We ran PBE+D3(BJ) on cubic lithium bismuthide (under uniaxial strain of -2.25% in the [111] direction) and found that its calculated min. direct gap is 1.240 eV.
When a sheet of GeS (on the lattice of GeSe) is calculated with HSE, the VBM depth below vacuum is 5.72 eV.
We ran GGA-PBEsol on In2AlP3 [Imm2] (remark: doubtful) and found that its ⟨ε<sub>∞</sub>⟩ is 10.05 and its n<sub>avg</sub> (long-wavelength limit, mean over directions) is 3.170.
When Sn4S3Se5 [Cm] (-2% biaxial strain in the (100) plane) is calculated with HSEsol, the calculated min. direct gap is 1.230 eV.
When ordered PbS<sub>0.4</sub>Se<sub>0.6</sub> [R-3m] is calculated with LDA, the volume per atom is 27.0 Å³ per atom.
We ran MACE-MPA-0 (machine-learned potential) on CdTi [P4/nmm] and found that its volume per atom is 19.2 Å³ per atom. Experiment gives it a volume of 18.88 Å³/atom (diffraction).
When rock-salt ScN [Fm-3m] (-1.5% biaxial strain in the (001) plane) is calculated with PET-OMat-S (machine-learned potential), the wavenumber of the lowest-lying optical phonon at the Brillouin zone centre (negative if imaginary) is 237.1 cm-1.
We ran GW (G₀W₀@PBE) on NNbO [I4<sub>1</sub>md] (+3% isotropic strain within the (001) plane) and found that its calculated min. direct gap is 2.030 eV. As measured, NNbO (P21/c) has a band gap of 2.1 eV (film).
We ran GGA-PBEsol on AuGaSeTe [P3m1] and found that its E<sub>form</sub> is -0.15 eV per atom.
We ran r²SCAN on a 2D sheet of AgS<sub>4</sub>Ta<sub>2</sub> and found that its near-Fermi-level density of states (DOS, window half-width ≈ 0.2 eV) is 0.315 states/eV per atom.
When ordered MgSe<sub>0.2</sub>Te<sub>0.8</sub> [R3m] is calculated with MACE-MPA-0 (machine-learned potential), the volume per atom is 32.7 Å³ per atom.
We ran SevenNet-0 (machine-learned potential) on InLuO<sub>3</sub> [P6<sub>3</sub>/mmc] and found that its volume per atom is 14.1 Å³ per atom.